Computed values

* HfTiNbN3 (Imm2): SCAN calculated VBM–CBM gap 0.00 eV
* cubic Sr3NCl3 (Pm-3m): PBE+D3 electron effective mass m* 0.43 mₑ
* hexagonal NbPb2 (P6_222): PET-MAD-S 1.6 (machine-learned potential) bulk modulus 92 GPa
* HfTiGe2O8 (C222): GGA-PBEsol density 5.931 g/cc, mean NN distance 1.917 Å, lattice constant a 5.308 Å, unit-cell edge length b 9.921 Å, c lattice constant 5.313 Å, average Ge-site bond length (6 nearest neighbors) 1.912 Å
* Pt2NiCu3 (P-3m1), -2% biaxial strain in the (0001) plane: GGA-PBE magnetization M 0.13 μ_B/atom
* hexagonal manganese monophosphide (P6_3/mmc): AM05 (remark: doubtful: it relaxed to a cell whose proportions differ from the given one's by over 8%) magnetization M 0.51 μ_B/atom [experiment: MnP (Pnma): saturation moment per atom = 0.6 μB (low-temperature saturation value)]
* theta-tantalum(III) nitride (P-6m2): SevenNet-l3i5 (machine-learned potential) (remark: without LO-TO splitting) highest optical phonon frequency at Γ 503 cm-1
* hexagonal diamond elemental silicon (P6_3/mmc), -0.5% biaxial strain parallel to (10-10): LDA calculated smallest valence-to-conduction band gap at the same k-point 1.024 eV [experiment: Si (Fd-3m): smallest direct gap = 3.29 eV (at 300 K, by electroreflectance, on a single crystal)]
* ScTeCl, 2D sheet, +2.4% in-plane uniaxial strain perpendicular to the shortest lattice vector: HSE calculated VBM–CBM gap 3.02 eV
* wurtzite copper monoiodide, uniaxial strain ∥ [0001]: +1%: AM05 total energy per atom referenced to zero strain 0.400 meV/atom
* hexagonal MoReS4 (P-6m2), at p = 4 GPa: PBE+D3(BJ) lattice constant a 3.095 Å, c lattice constant 11.58 Å, density 7.093 g/cc, mean NN distance 2.388 Å, minimum first-shell distance around Mo 2.385 Å, longest Mo bond length in the first coordination shell 2.385 Å
* tetragonal iron trigallide (P4_2/mnm), -1.2% biaxial strain parallel to (001): r²SCAN relative change in the (001) interplanar spacing 1.191 %
* HfMoN2 (P-6m2), +2% biaxial strain in the (0001) plane: PET-MAD-S 1.6 (machine-learned potential) total energy per atom referenced to zero strain 14.11 meV/atom, avg. in-plane stress (+ = tension) 10.32 GPa
* tetragonal indium orthovanadate (P-42_1m): GGA-PBEsol density 5.630 g/cc, mean NN distance 1.867 Å, lattice constant a 4.818 Å, c lattice constant 5.838 Å, average In-site bond length (4 nearest neighbors) 2.042 Å [experiment: InVO4 (phase not stated): density = 4.61 g/cm³ (crystalline phase)]
* monoclinic ordered LiGa0.5Al0.5O2 (C2/m), +1% biaxial strain parallel to (001): GGA-PBE total energy per atom referenced to zero strain 1.191 meV/atom, avg. in-plane stress (+ = tension) 2.350 GPa
* wurtzite cadmium monosulfide, +1.6% biaxial strain parallel to (0001): GGA-PBE lattice constant a 4.267 Å, c lattice constant 6.741 Å, density 4.514 g/cc, mean NN distance 2.582 Å, minimum first-shell distance around Cd 2.582 Å, longest Cd bond length in the first coordination shell 2.587 Å [experiment: unstrained CdS (P63mc): density = 4.82 g/cm³ (300 K); unstrained CdS (wurtzite, P63mc): a = 4.14, c = 6.75 Å]
* monoclinic NaLaZn2Cd2P4 (Pm), +3% strain along the [010] axis, no transverse cell relaxation: HSE06@PBE calculated smallest valence-to-conduction band gap at the same k-point 1.176 eV
* trigonal Ge4SnC3 (P3m1), +1% biaxial strain parallel to (0001): LDA calculated VBM–CBM gap 0.00 eV
* D022 TaGa3, +1% biaxial strain parallel to (001): LDA density of states N(E) averaged over approximately EF ± 0.2 eV 0.194 states/eV per atom, total energy per atom referenced to zero strain 3.129 meV/atom, avg. in-plane stress (+ = tension) 3.386 GPa
* monoclinic Pb2BiAsS6 (C2/m): PET-OMat-S (machine-learned potential) frequency of the lowest Γ-point optical mode (negative values denote imaginary frequencies) -68.52 cm-1
* Zr2Fe (I4/mcm): GGA-PBEsol density of states N(E) averaged over approximately EF ± 0.2 eV 1.007 states/eV per atom
* orthorhombic hafnium(IV) silicate (Pmma): r²SCAN calculated smallest valence-to-conduction band gap at the same k-point 4.847 eV
* alpha-elemental tantalum: PET-OMat-S (machine-learned potential) isotropic shear modulus μ (Hill approximation) 34.40 GPa, Young's modulus (Voigt–Reuss–Hill average) 97.26 GPa, second-order elastic constant C11 226.2 GPa, second-order elastic constant C12 167.9 GPa, second-order elastic constant C44 38.41 GPa [experiment: shear modulus = 69.2 GPa (bcc), Young's modulus = 186 GPa (body-centered cubic, 298 K), C11 = 266 GPa (bcc), C12 = 161 GPa (bcc), C44 = 82.5 GPa (bcc, 298 K)]
* trigonal niobium hemicarbide (P-3m1), -0.5% biaxial strain parallel to (0001): GGA-PBEsol atomic volume 13.7 Å³ per atom
* hexagonal LaZn3C2 (P6/mmm): PET-OMat-S (machine-learned potential) bulk modulus 109 GPa
* monoclinic Mg5Sn2O7 (C2/m): PBE+D3(BJ) E_form -2.13 eV per atom
* cubic ordered Sc0.25Al0.75N (P-43m): PBE0 calculated smallest valence-to-conduction band gap at the same k-point 5.629 eV
* monoclinic ordered WS1.25Se0.75 (Cm), Cm configuration, 45% heteroatomic pairs: GGA-PBE (remark: doubtful: it includes the strain energy of another functional's geometry) E_rel (reference: Cm ordering, 35% unlike pairs) -6.562 meV/atom
* IrCuAl2 (P4/mmm), at 8 GPa: LAK atomic volume 12.8 Å³ per atom
* trigonal WMo2 (P-3m1): r²SCAN (remark: without LO-TO splitting) highest optical phonon frequency at Γ 242 cm-1
* trigonal Ge2Y2Te5 (P-3m1), uniaxial strain ∥ [1-100]: -1%: GLLB-SC hole effective mass (harmonic mean over directions) 0.668 mₑ
* Si3Ge5 (Cm): GGA-PBE average Si-site bond length (4 nearest neighbors) 2.420 Å